| Formula | Symmetry | Case | Method | Cell volume per atom [Å^3/atom] | expt. |
|---|---|---|---|---|---|
| ordered W0.75Mo0.25S2 | P-6m2, no. 187 | -0.75% biaxial strain in the (0001) plane | PBE+D3(BJ) | 17.2 | - |
| Pd2BaSb2 | P4/mmm, no. 123 | +2% biaxial strain in the (001) plane | r²SCAN | 26.4 | - |
| Ba2TiO4 | I4/mmm | - | optB88-vdW | 15.8 | Ba2TiO4 (P21/c): volume = 17.61 Å³/atom (diffraction) |
| RuSc3C4 | Immm, no. 71 | - | LDA | 11.0 | volume = 11.51 Å³/atom (293 K, diffraction) |
| Cu2O | Pn-3m | +1.2% biaxial strain in the (001) plane | LDA | 12.2 | unstrained Cu2O (Pn-3m): volume = 12.96 Å³/atom (diffraction) |
| SnZrSrBaO6 | F-43m, no. 216 | +2.4% biaxial strain in the (001) plane | PBEsol | 14.5 | - |
| In3BP4 | P-43m, no. 215 | - | PET-OMat-S (machine-learned potential) | 21.9 | - |
| KO4Cl | F-43m, no. 216 | at 4.5 GPa | SevenNet-0+D3(BJ) (machine-learned potential) | 15.1 | KO4Cl (F-43m) at ambient pressure: volume = 17.37 Å³/atom (diffraction) |